DFT results

[DFT-PBEsol] cadmium tin phosphide chalcopyrite, strained +4.5% in shear between [110] and [001]: strain energy = 6.481 meV atom⁻¹, σ_shear = 1.839 GPa
[DFT (r2SCAN)] GeHf3O8 (P2/m): ρ = 8.747 g/cc, nearest-neighbor distance averaged over all atoms = 1.994 Å, length of lattice vector a = 4.710 Å, lattice parameter b = 3.142 Å, lattice constant c = 9.444 Å, cell angle beta (conventional cell) = 90.90 degrees
[AFQMC] Rb4KH5 (R-3m): energy of cohesion = 1.805 eV atom⁻¹
[r²SCAN+rVV10] Ge2S3Se (Pm, No. 6), same cell size and shape as Hf2S3Se: nearest-neighbor distance averaged over all atoms = 2.486 Å, avg. NN distance at the Ge site (6 neighbors) = 2.515 Å
[M05-2X] Cd2YSbO6 (R3, No. 146), same cell size and shape as Cd2YBiO6: calculated direct gap Eg,dir = 6.543 eV
[HSE12s] yttrium scandium indium nitride Y3Sc2In2N7 (I4/mmm, No. 139): mean atomic volume = 13.0 Å³/atom
[hybrid DFT (HSE06)] Sc5Co4Ni intermetallic (P4/mmm, No. 123): mean atomic volume = 16.4 Å³/atom
[DFT (r2SCAN)] tantalum niobium gallium boride Ta3NbGa2B2 (Cm, No. 8): average DOS within approximately ±0.4 eV of the Fermi level = 0.313 states/eV per atom, Γ-point frequency of the computational cell's topmost phonon branch = 724.9 cm-1, ΔH_mix relative to Ta2GaB (R3m) and Nb2GaB (R3m) = 1.968 meV atom⁻¹
[DFT-PBEsol] alpha-aluminum, under uniaxial strain of -3.6% in the [111] direction (remark: doubtful: the cell may not be fully relaxed): bulk resistivity at room temperature = 2.2 micro-ohm cm; vs lab value: unstrained Al (Fm-3m): resistivity = 2.8 μΩ cm (bulk)
[DFT (r2SCAN)] lutetium titanium nitride LuTiN2 (R-3m, No. 166), same cell size and shape as YTiN2 (remark: without LO-TO splitting): highest-frequency Γ mode without LO–TO splitting = 575 cm-1
[DFT-PBEsol] Ta4RhAu3 (I4/mmm): ΔHf = -0.19 eV atom⁻¹
[DFT (LDA)] BaMgO2 (Pnma): mh* (harmonic average over directions) = 1.351 m₀
[DFT (LDA)] NaCl-type magnesium telluride, (001) biaxial strain, ε = +1%: calculated direct gap Eg,dir = 2.230 eV; vs lab value: unstrained MgTe (F-43m): band gap = 3.6 eV
[HSEsol] Al3Ga2P3Se3 (Pmm2, No. 25): calculated band-gap energy = 1.71 eV
[hybrid DFT (HSE06)] sodium silver bromide NaAg4Br5 (I4/mmm, No. 139), (001) biaxial strain, ε = -1.6%: mean atomic volume = 24.7 Å³/atom
[DFT (LDA)] titanium platinum germanide TiPt2Ge3 (Pm, No. 6), same cell size and shape as HfPt2Ge3: average DOS within approximately ±0.2 eV of the Fermi level = 0.734 states/eV per atom